Computed values

TiVAs(101) surface in P4/nmm, No. 129, slab thickness = 9.5 Å / MACE-MPA-0 (machine-learned potential) / surface energy: 2.03 J m-2
HfB in Cmcm, (001) surface, 6.4 Å film / DFT-r2SCAN / electronic DOS in a window of about ±0.2 eV centered on the Fermi energy: 0.497 states/eV per atom
PoHgSe2 in C2/m, sheet, 1 layer / HSE06+D3 / mean distance to the closest neighbouring atom: 2.565 Å / thickness between the outermost atoms: 3.009 Å / unit cell dimension a: 4.067 Å / lattice parameter b: 6.692 Å
Mg5CdS6, (010)-oriented slab, approximately 11 Å thick, {110} in cubic notation / SG4 / conduction band minimum below the vacuum level: 3.34 eV
Ir3Rh2 in I4/mmm / DFT-PBEsol / electronic DOS in a window of about ±0.4 eV centered on the Fermi energy: 1.093 states/eV per atom
SrRhZn(110) surface in Pnma, No. 62, slab thickness = 7.7 Å / optB88-vdW / electronic DOS in a window of about ±0.2 eV centered on the Fermi energy: 0.524 states/eV per atom
tantalum pentoxide (Ta2O5) in Pmmn, No. 59, C substituting for O (site 3 of 3), 5% C-doped / DD-PBE0 (remark: doubtful: the run may have ended in a false, metastable or unconverged electronic or spin state) / theoretical width of the largest electronic gap close to E_F: 0.237 eV / theoretical HOMO-LUMO gap: 0.000 eV / net magnetic moment of the simulation cell (spin only): 0.500 μ_B / highest spin magnetic moment among all atomic sites: 0.190 μ_B [experiment: undoped Ta2O5 (Amm2): band gap 4.0 eV (powder, diffuse reflectance)]
ZnInAsSe(11-20) surface in R3m, No. 160, slab thickness = 16.7 Å / r²SCAN+SOC / conduction band minimum below the vacuum level: 4.18 eV
Sr4Sb2N in I4/mmm, (100) surface, 5.0 Å film / HISS (remark: doubtful) / electronic DOS in a window of about ±0.2 eV centered on the Fermi energy: 0.737 states/eV per atom
ordered InTe0.125S0.25Se0.625 in P3m1, No. 156, Cl substituting for S (site 1 of 2), substituted fraction x = 1/6 / N12 (remark: doubtful: it includes the strain energy of another functional's geometry) / substitution energy E_sub: 0.56 eV
Nb3VAu2 in Amm2 / PET-OMat-S (machine-learned potential) / VRH shear modulus G: 46.62 GPa / E_VRH: 128.0 GPa / Γ-point frequency of the computational cell's topmost phonon branch: 236.6 cm^-1 / excess enthalpy over a mechanical mixture of Fmmm Nb2Au and Fmmm V2Au: 16.68 meV atom⁻¹ / Poisson's ratio (Voigt–Reuss–Hill average): 0.372 / longitudinal acoustic velocity (polycrystalline average): 4.437 km s⁻¹
TaWMo3N5 in P3m1, No. 156 / DFT-r2SCAN / unit cell dimension a: 2.882 Å / length of lattice vector c: 14.26 Å
chalcopyrite copper aluminum disulfide in I-42d, No. 122, Hf substituting for Al, substituted fraction x = 1/10 / DFT (LDA) / net magnetic moment of the simulation cell (spin only): 0.926 μ_B / highest spin magnetic moment among all atomic sites: 0.421 μ_B
Pd7GaAs2(100) surface in I4/mmm, No. 139, slab thickness = 7.9 Å / DFT-HSE06 (remark: doubtful: it includes the strain energy of another functional's geometry) / surface energy: 0.98 J m-2
Y5Co2Pt in Fmmm, Ni substituting for Co, 1 in 8 / DFT-PBEsol / substitution energy E_sub: -0.31 eV
Zn25Cd2 in P1, No. 1, intermediate pair / HSEsol (remark: doubtful: it includes the strain energy of another functional's geometry) / energy change ΔE on forming the pair from isolated defects: 0.021 eV